Within DFT (PBEsol), PbRhZrLi (space group F-43m, #216) is found to have a shear modulus (Hill average) of 58.93 GPa, a Young's modulus (Hill average) of 153.1 GPa, an elastic constant C11 of 178.8 GPa, an elastic constant C12 of 101.3 GPa and an elastic constant C44 of 78.13 GPa.
InZnAgMn (space group P4mm, #99) (-2.25% [110] uniaxial strain, lateral dimensions fixed) was studied in DFT-LDA (remark: doubtful), where its density of states within about 0.2 eV of the Fermi level equals 0.489 states/eV per atom and its spin polarisation near the Fermi level equals -40.79 %.
2H-WS2 (space group P63/mmc) (+1.5% uniaxial strain along [11-20]) was studied in vdW-DF-cx, where its energy relative to the unstrained cell equals 2.786 meV/atom and its uniaxial stress, positive in tension equals 3.322 GPa.
Zn2Sc6O (space group Fm-3m) was studied in HSEsol, where its density of states within about 0.2 eV of the Fermi level equals 0.702 states/eV per atom, its shear modulus (Hill average) equals 59.15 GPa, its Young's modulus (Hill average) equals 143.7 GPa, its elastic constant C11 equals 146.7 GPa, its elastic constant C12 equals 52.37 GPa and its elastic constant C44 equals 68.84 GPa.
Within r2SCAN meta-GGA, CoMnTiGe (space group F-43m, #216) (remark: without LO-TO splitting) is found to have a highest zone-center phonon of 298 cm⁻¹.
Nb3K2RbO9 (space group P3m1, #156) was studied in r²SCANh, where its calculated band gap equals 3.59 eV.
Within PET-OMat-S (machine-learned potential), ZrNa2K2S3Se (space group Cm, #8) is found to have a bulk modulus of 16 GPa.
ordered Ga0.75Al0.25Sb0.5As0.5 (space group Pmm2, #25) was studied in GW (G0W0 from HSE06), where its calculated band gap equals 1.03 eV.
PdNi2Pt6Co3 (space group P-1, #2) was studied in HSE06 hybrid DFT, where its calculated band gap equals 0.00 eV.
Pb3BaF8 (space group Pm-3m, #221) was studied in TASK, where its hole mass (harmonic mean over directions) equals 4.316 m_e.
Within HSE06 hybrid DFT, ordered Ga0.25Al0.75N (space group P-43m, #215) ((111) biaxial strain, ε = -1.5%) is found to have a calculated band gap of 4.61 eV. Experiment gives Ga0.25Al0.75N (alloy, P63mc) a band gap of 5.2 eV (film, doped, 295 K, photoluminescence).
Lu6AlGaN2 (space group Fm-3m) was studied in PET-OMat-S (machine-learned potential), where its volume equals 19.7 Å³ per atom.
Ag3ZrY2 (space group P-3m1, #164) was studied in BLYP (remark: doubtful: it includes the strain energy of another functional's geometry), where its formation energy equals -0.20 eV per atom.
Within BEEF-vdW, TiZrHfTeSe5 (space group P1, #1) is found to have a volume of 27.5 Å³ per atom.
In2O3 (space group R-3) (+2.25% shear strain between [11-20] and [1-100]) was studied in DFT (PBEsol) (remark: without LO-TO splitting), where its highest zone-center phonon equals 588 cm⁻¹. In the lab, unstrained In2O3 (cubic bixbyite, Ia-3) shows a highest zone-centre phonon of 628 cm⁻¹ (powder, 300 K, Raman scattering).
CsGeF3 (space group P2_1/m, #11) was studied in mBJ (remark: doubtful), where its hole mass (harmonic mean over directions) equals 2.124 m_e.
zinc blende boron nitride was studied in B3LYP, where its calculated band gap equals 6.54 eV. In the lab, it shows a band gap of 6.4 eV (zincblende, 300 K, indirect).
Within r2SCAN meta-GGA, TaPO5 (space group P4/nmm) (at 10 GPa) is found to have a volume of 11.2 Å³ per atom. As measured, TaPO5 (P21/c) at ambient pressure has a volume of 14.08 Å³/atom (diffraction).
MgZn3Se2Te2 (space group Amm2) was studied in DFT (PBEsol) (remark: doubtful), where its mean electronic relative permittivity equals 7.576 and its long-wavelength refractive index (mean over directions) equals 2.752.
Within DFT (PBEsol), zinc blende gallium antimonide (space group F-43m, #216) is found to have a bulk modulus of 52 GPa. In the lab, it shows a bulk modulus of 57 GPa.
Within MGGAC, LuYAt6 (space group Amm2, #38) is found to have an electron effective mass of 0.72 electron masses.
aluminum antimonide (AlSb) (space group P6_3/mmc, #194) ((0001) biaxial strain, ε = -1%) was studied in MACE-MPA-0 (machine-learned potential), where its energy relative to the unstrained cell equals 0.749 meV/atom and its mean in-plane stress, positive in tension equals -0.513 GPa.
Al2BeSiAs4 (space group I-42m, #121) was studied in DFT (PBEsol), where its electron effective mass equals 0.35 electron masses.
Mo5Nb2Hf (space group I4/mmm, #139) was studied in PET-OMAD-S (machine-learned potential), where its volume equals 16.3 Å³ per atom.